PBEsol+D3 gives the (100) surface of MgCu2GeSe4 (space group I-42m) (14.3 Å film) a theoretical VBM–CBM gap of 0.7 eV. HSE06 gives the (110) face of La₂OSe₂ (space group No. 36) (film thickness 16.1 Å) a theoretical VBM–CBM gap of 2.2 eV. vdW-DF gives the (101) surface of Ca5Zn4Ga (space group P4/mmm) (10.6 Å film) a theoretical VBM–CBM gap of 0.0 eV. r²SCAN+rVV10 gives RhTeBr (space group R3m) a theoretical VBM–CBM gap of 1.0 eV. GW (G0W0@r²SCAN) gives BaSbO3 (space group R-3) a theoretical VBM–CBM gap of 1.6 eV. Experiment gives BaSbO3 (breathing-distorted cubic perovskite, Fm-3m) a smallest direct gap of 2.54 eV (powder, 300 K, diffuse reflectance spectroscopy). HSE12s predicts that CoFe (space group No. 221) has a theoretical VBM–CBM gap of 0.0 eV. As measured, CoFe (phase not stated) has a band gap of 0 eV (metallic, no gap). HSE06 gives a (010)-oriented film of copper indium sulfide (about 8 Å thick, orientation given in the ordered crystal's axes, with oxygen in place of the outermost sulfur) a theoretical VBM–CBM gap of 1.5 eV. BEEF-vdW gives AgBS₂ (space group No. 15) a theoretical VBM–CBM gap of 1.7 eV.